First-principles data

GGA-PBEsol run on Fe3Ni2 (C2/m, #12) finished: magnetic moment = 1.75 μB per atom; vs observed: Fe0.6Ni0.4 (alloy, Fm-3m): saturation moment per atom = 1.82 μB
DFT-LDA run on ordered Hf0.5Ti0.5N (P-6m2, #187), -1% (11-20) biaxial strain (remark: doubtful) finished: average Fermi velocity = 4.301 10⁵ m/s
HSE06 hybrid DFT run on ordered W0.5Mo0.5O3, 2D slab finished: calculated band gap = 2.45 eV
SevenNet-l3i5 (machine-learned potential) run on PbSnO3 (I4/m, #87) finished: mean atomic volume = 17.9 Å³/atom; vs observed: PbSnO3 (Fd-3m): volume = 15.39 Å³/atom (diffraction)